{"formula": "C2H9N4O4Sb", "sg": "Cc, #9", "xc": "r²SCAN+D3(BJ)", "computed band gap [eV]": 3.97}
{"formula": "C6H4Br2O2Se", "sg": "Pc", "case": "at 1 GPa", "xc": "CHGNet 0.3.0+D3(BJ) (machine-learned potential)", "volume [Å³ per atom]": 12.5, "measured": "C6H4Br2O2Se (Pc) at ambient pressure: volume = 13.96 Å³/atom (120 K, diffraction)"}
{"formula": "In2Ge2O7", "sg": "Fd-3m", "case": "+1.5% biaxial strain in the (111) plane, other dimensions held", "xc": "SCAN+rVV10", "computed smallest direct gap [eV]": 1.764, "measured": "unstrained In2Ge2O7 (C2/m): band gap = 4.43 eV"}
{"formula": "Ge3Si5Sn2", "sg": "Cm, #8", "case": "+0.75% strain applied along the [001] axis", "xc": "SevenNet-0 (machine-learned potential)", "energy relative to the unstrained cell [meV/atom]": 0.230, "uniaxial stress, positive in tension [GPa]": 0.418}
{"formula": "GeIrMnZr", "sg": "F-43m, #216", "xc": "GGA-PBEsol", "elastic constant C44 [GPa]": 68.98, "Poisson's ratio (Hill average)": 0.341, "longitudinal speed of sound in a polycrystal [km/s]": 5.234, "transverse speed of sound in a polycrystal [km/s]": 2.569, "elastic Debye temperature [K]": 351.6}
{"formula": "PbGeTeO6", "sg": "P-6c2", "xc": "r²SCAN", "bulk modulus [GPa]": 116}
{"formula": "AlGaMn2N", "sg": "P4/mmm, #123", "xc": "HSE", "computed band gap [eV]": 0.00}
{"formula": "Co2NbRu2Ti", "sg": "Imm2, #44", "case": "biaxially strained by +1.5% in the (010) plane", "xc": "r²SCAN", "density of states within about 0.2 eV of the Fermi level [states/eV per atom]": 1.193, "energy relative to the unstrained cell [meV/atom]": 7.222, "mean in-plane stress, positive in tension [GPa]": 5.526}
{"formula": "rock-salt MgS", "sg": "Fm-3m, #225", "xc": "LDA", "computed smallest direct gap [eV]": 3.443}
{"formula": "1T-Te2Ti", "case": "biaxially strained by -1% in the (11-20) plane", "xc": "r²SCAN+D3(BJ)", "density of states within about 0.2 eV of the Fermi level [states/eV per atom]": 0.419, "mean Fermi velocity [10⁵ m/s]": 4.164, "energy relative to the unstrained cell [meV/atom]": 1.189, "mean in-plane stress, positive in tension [GPa]": -0.739}
{"formula": "CMoNb2", "sg": "Cmcm, #63", "xc": "r²SCAN", "volume [Å³ per atom]": 14.1}
{"formula": "zinc-blende GeSi", "xc": "GFN1-xTB (tight binding)", "bulk modulus [GPa]": 76}
{"formula": "BaH5RhSr", "sg": "Imm2, #44", "case": "-1.2% strain applied along the [100] axis", "xc": "SevenNet-l3i5 (machine-learned potential)", "energy relative to the unstrained cell [meV/atom]": 0.301, "uniaxial stress, positive in tension [GPa]": -0.526}
{"formula": "FeHf3", "sg": "Cmcm, #63", "case": "biaxially strained by +3% in the (001) plane", "xc": "r²SCAN", "longest distance from Hf to its first shell of neighbours [Å]": 2.661, "strain normal to the (001) plane [%]": -3.264}
{"formula": "As2Cd2Sr", "sg": "P-3m1, #164", "xc": "r²SCAN", "volume [Å³ per atom]": 25.9}
{"formula": "InAl4N2As3", "sg": "R3m", "xc": "vdW-DF3-opt2", "remark": "doubtful: it includes the strain energy of another functional's geometry", "formation energy [eV per atom]": -0.37}